r2SCAN+rVV10 predicts that BiCaI3 (P21/m, No. 11) has a theoretical density of 5.20 g cm⁻³ and a cohesive energy Ec of 3.04 eV atom⁻¹. r2SCAN meta-GGA predicts that BePd2Co2 (I4/mmm, No. 139) has a mean atomic volume of 11.8 Å³/atom. r2SCAN meta-GGA gives Ni3CoGe3Sb (Pm, No. 6) a bulk modulus of 142 GPa. DFT (PBE) predicts that VTa4OsO3 (Amm2, No. 38) has a mean atomic volume of 13.6 Å³/atom. DFT (PBE) gives rutile-type ZrO2 (P42/mnm) a shear modulus μ of 93 GPa and an elastic modulus (E) of 241 GPa. When ZrO2 (phase not stated) is measured, the shear modulus is 95 GPa (ceramic, 298 K, dense, CaO-stabilised) and the Young's modulus is 210 GPa (approximate). HSE06 hybrid DFT predicts that CuNaSe2 (I-4m2, No. 119) has a formation enthalpy of -0.51 eV atom⁻¹. DFT (PBEsol) gives MgLi2SiO4 (I-4, No. 82) a mean atomic volume of 10.3 Å³/atom. Experiment gives MgLi2SiO4 (P21/c) a volume of 10.51 Å³/atom (diffraction). HSE06 hybrid DFT gives GaSi2As (I-42d, No. 122) a calculated E_gap of 1.07 eV. r2SCAN meta-GGA gives Hg3Rb (P63/mmc, No. 194) a theoretical density of 8.56 g cm⁻³, an E_compound − E_competing phases of 19 meV/atom, a cohesive energy Ec of 0.77 eV atom⁻¹ and a DOS at EF of 0.50 per eV per atom. r2SCAN meta-GGA gives Mo3Au3Se7I7 (R3, No. 146) a formation enthalpy of -0.33 eV atom⁻¹. r2SCAN meta-GGA predicts that Eu2O6S (C2/c, No. 15) has a mean atomic volume of 12.4 Å³/atom. As measured, it has a volume of 12.36 Å³/atom (diffraction). r2SCAN meta-GGA predicts that TiSrTeO6 (P312, No. 149) has a magnetization M of 0.00 μ_B/atom. HSE06 hybrid DFT predicts that NdLiS2 (P4/mmm, No. 123) (remark: 4f levels left out) has a calculated smallest direct band-gap energy Eg,dir of 1.07 eV. r2SCAN meta-GGA predicts that CdSrSi (P63/mmc, No. 194) has a bulk modulus of 47 GPa. derived from G0W0@HSE06 gives GaBa2KSe4 (I-42m, No. 121) (start: HSE06) a one-shot GW bandgap correction ΔEg on top of HSE06 of 0.76 eV. r2SCAN meta-GGA predicts that BaMoP2O8 (C2/m, No. 12) has a mean atomic volume of 14.2 Å³/atom. In the lab, it shows a volume of 14.06 Å³/atom (diffraction). DFT (PBE) gives Ba2GeSe4 (P21/m, No. 11) a mean atomic volume of 32.2 Å³/atom. Measurements on Ba2GeSe4 (P21/m) find a volume of 30.72 Å³/atom (diffraction). r2SCAN meta-GGA predicts that FeCs2GeSe4 (C2, No. 5) has a largest atomic magnetic moment of 3.36 μ_B, a magnetic polarization J of 0.00 T and an E(lowest non-FM order) − E(FM) of -2 meV per magnetic atom. r2SCAN+rVV10 with independent particles and HSE06's gap, where absorption reaches 1 per μm predicts that Tl2Ba2Se3 (R-3m) (gap: HSE06, wavelength: 589, thickness: 500) (remark: by direct transitions alone, 0.34 eV above the indirect gap) has an absorption onset (α = 1 μm⁻¹) of 2.61 eV. r2SCAN meta-GGA gives ZrMnRh2 (Fm-3m) a calculated E_gap of 0.00 eV. r2SCAN meta-GGA predicts that FeCuTlLiSe3 (Pma2, No. 28) has a calculated smallest direct band-gap energy Eg,dir of 0.93 eV. r2SCAN meta-GGA gives VB3C (Pmn21, No. 31) (non-spin-polarized) a bulk modulus of 295 GPa. r2SCAN+U predicts that MnNiGeO4 (Imma, No. 74) has a magnetization M of 0.00 μ_B/atom. DFT (PBE) predicts that Au2MgY (Fm-3m, No. 225) has a magnetization M of 0.00 μ_B/atom. r2SCAN meta-GGA predicts that Hg6Sm7Si2 (Cmmm, No. 65) has a formation enthalpy of -0.62 eV atom⁻¹. DFT (PBE) gives ZnPtSr2As2 (Pmmn, No. 59) a magnetization M of 0.00 μ_B/atom. DFT (PBE) predicts that AgSnTe2 (I41/amd) has a theoretical density of 7.03 g cm⁻³, an E_compound − E_competing phases of 33 meV/atom, a cohesive energy Ec of 2.78 eV atom⁻¹ and a DOS at EF of 0.51 per eV per atom. PBE force theorem, mean field gives cubic double perovskite RuCrSr2O6 (transition: Curie) a MFA Curie temperature from force-theorem Jij of 848 K. r2SCAN meta-GGA predicts that TaThB4 (Cmmm, No. 65) has a formation enthalpy of -0.66 eV atom⁻¹. r2SCAN meta-GGA predicts that AlSrGe (P-6m2, No. 187) has a bulk modulus of 52 GPa. rev-vdW-DF2 gives GeF4 (I-43m, No. 217) an E_latt of 33.9 kJ mol⁻¹. HSE06 hybrid DFT gives half-Heusler NiYSb a calculated E_gap of 0.44 eV.